* WSe3 (C2/m): DFT (PBEsol) volume per atom 22.5 Å^3/atom
* MgCd2Se3 (P21), -0.5% uniaxial strain parallel to [010]: PET-OMAD-S (machine-learned potential) volume per atom 27.4 Å^3/atom
* MoCrSi2 (P21), +0.8% biaxial strain in the (100) plane: CHGNet 0.3.0 (machine-learned potential) volume per atom 13.5 Å^3/atom
* GeZrTiO6 (P3m1): DFT (PBE) volume per atom 10.1 Å^3/atom
* Mn3Co2NiGe6 (Cmmm): MACE-MPA-0 (machine-learned potential) volume per atom 14.4 Å^3/atom
* W2Rh3Co3 (Amm2), +3% uniaxial strain along [001]: SevenNet-l3i5 (machine-learned potential) volume per atom 13.6 Å^3/atom
* Ga2AlP3 (I-4m2): PET-MAD-S 1.6+D3(BJ) (machine-learned potential) volume per atom 20.0 Å^3/atom
* purple plague (AuAl2) (Fm-3m), pressurized to 20 GPa: EAM (force field) volume per atom 16.2 Å^3/atom [experiment: AuAl2 (Fm-3m) at ambient pressure: volume 18.00 Å³/atom (diffraction)]
* BaMg4Si3 (P4/mmm): DFT (PBE) volume per atom 23.0 Å^3/atom [experiment: volume 22.90 Å³/atom (293 K, diffraction)]
* Ta4Nb4SiCN4 (C222), -3% isotropic strain within the (001) plane: DFT (PBEsol) volume per atom 12.3 Å^3/atom
* chalcopyrite CuAlSe2 (I-42d): PBE+D3(BJ) volume per atom 21.5 Å^3/atom [experiment: volume 21.54 Å³/atom (diffraction)]
* TiNbSi2 (Cmmm), +1.2% isotropic strain within the (001) plane: DFT (PBE) volume per atom 15.6 Å^3/atom
* Co2NiSi6 (I4/mmm), -1% uniaxial strain along [100]: MACE-MPA-0 (machine-learned potential) volume per atom 13.0 Å^3/atom
* GaAlP2 (P3m1): DFT (PBEsol) volume per atom 20.3 Å^3/atom
* ZrCo2NiGe4 (Pm): DFT (r2SCAN) volume per atom 14.8 Å^3/atom
* cerium monoxide (R3m): DFT (PBEsol) (remark: not the ground state) volume per atom 19.7 Å^3/atom